Calculated properties

As measured, unstrained ZnS (4-layer polytype, P63mc) has a volume of 19.81 Å³/atom (diffraction). With PET-MAD-S 1.6+D3(BJ) (machine-learned potential), we obtain for 4H-ZnS in P63mc (+0.5% uniaxial strain along [0001]) a cell volume per atom of 19.3 Å^3/atom. In the lab, Zr2Co (I4/mcm) shows a formation enthalpy of -79.19 kJ/mol (298 K, direct synthesis calorimetry). Calculations on Zr2Co in I4/mcm with hybrid DFT (HSE06) yield a ΔEf of -0.04 eV atom⁻¹. Calculations on CsHS (cesium hydrosulfide) in P21/m with DFT (LDA) yield a cell volume per atom of 26.4 Å^3/atom. Calculations on RuAuBi2O6 in R3 with DFT (r2SCAN) yield a net magnetization of 0.30 μB per atom. Calculations on CoCN2 (cobalt carbodiimide) in R-3m with WC yield a density of states within about 0.4 eV of the Fermi energy of 0.567 states/eV per atom. With hybrid DFT (HSE06), we obtain for ZrAl2Ga in I4/mmm (remark: doubtful: it includes the strain energy of another functional's geometry) a ΔEf of -0.56 eV atom⁻¹. Calculations on Cr3WSi8 in C222 with SevenNet-l3i5 (machine-learned potential) yield a G_VRH of 74.90 GPa, a Young's modulus (Voigt–Reuss–Hill average) of 195.4 GPa, a frequency of the highest optical mode at Γ in the computed cell of 426.5 cm^-1, a Poisson's ratio νH in the Hill approximation of 0.304, an aggregate compressional wave velocity VP of 6.521 km s⁻¹ and a transverse wave speed cT in a polycrystalline solid of 3.458 km s⁻¹. With r2SCAN-L, we obtain for Ti2ZnNi3Al2 in P-4m2 a cell volume per atom of 13.1 Å^3/atom. Calculations on B4N2PAs in P3m1 with GFN1-xTB (tight binding) yield a c33 of 601.6 GPa, a c44 of 131.9 GPa, a Poisson's ratio νH in the Hill approximation of 0.210, an empirical Vickers hardness estimate of 23.02 GPa, an aggregate compressional wave velocity VP of 10.29 km s⁻¹ and a transverse wave speed cT in a polycrystalline solid of 6.235 km s⁻¹. Calculations on Cd3HgZn2Se6 in P1 with DFT (r2SCAN) yield a harmonic mean of the directional hole effective masses of 0.209 m0, a frequency of the highest optical mode at Γ in the computed cell of 209.4 cm^-1 and a ΔH_mix relative to Cd2ZnSe3 (Imm2) and Hg2ZnSe3 (Imm2) of 0.740 meV per atom. With BLYP, we obtain for ordered CdS0.8Se0.2 in R3m (at p = 2 GPa) a calculated lowest direct bandgap of 0.762 eV. With DFT (r2SCAN), we obtain for Pb2CaBiBr2Cl in P4/mmm (remark: doubtful) a wavenumber of the lowest-lying optical phonon at the Brillouin zone centre (negative if imaginary) of -25.54 cm^-1. Calculations on AgCu2AsTe4 in I-42m with DFT (r2SCAN) (remark: without LO-TO splitting) yield a maximum zone-center phonon frequency (no LO-TO splitting) of 195 cm^-1. With r2SCAN0, we obtain for LiZn2GaS4 in I-42m (at p = 15 GPa) a calculated lowest direct bandgap of 5.008 eV. With DFT (r2SCAN), we obtain for B-type yttria ([100]–[010] shear strain: +1.12%) a strain-induced change in total energy of 0.536 meV per atom and a shear stress τ of 1.115 GPa. Calculations on Ga7NAs6 in R3 with evGW0@PBEsol yield a calculated Eg of 1.04 eV. With DFT (PBEsol), we obtain for CuIn2AsTe2 in I-4m2 a ΔEf of -0.21 eV atom⁻¹. With DFT (PBEsol), we obtain for Fr2MnCdBrCl5 in Cm a cell volume per atom of 30.1 Å^3/atom. With DFT (r2SCAN), we obtain for Ti4Ni4In2BiSb in I-4 (-1% biaxial strain parallel to (001)) a cell volume per atom of 17.2 Å^3/atom. Calculations on Zr3C in R-3c with DFT (LDA) yield a density of states within about 0.2 eV of the Fermi energy of 0.907 states/eV per atom. In the lab, unstrained Hf2Ge (I4/mcm) shows a band gap of 0 eV (metallic, no gap). With hybrid DFT (HSE06), we obtain for Hf2Ge in I4/mcm (uniaxial strain ∥ [110]: +1%, transverse dimensions constant) a calculated Eg of 0.00 eV. With DFT (r2SCAN), we obtain for MgLuAu2Zn2 in P-3m1 (at the lattice parameters of MgLaAu2Zn2) a c-axis resistivity–mean free path product of 13.58 10⁻¹⁶ Ω m². Calculations on CaRhNi in Imma with vdW-DF-cx yield a density of states within about 0.2 eV of the Fermi energy of 0.764 states/eV per atom. With DFT (PBEsol), we obtain for WCo2Cu in I4/mmm (remark: without LO-TO splitting) a maximum zone-center phonon frequency (no LO-TO splitting) of 261 cm^-1.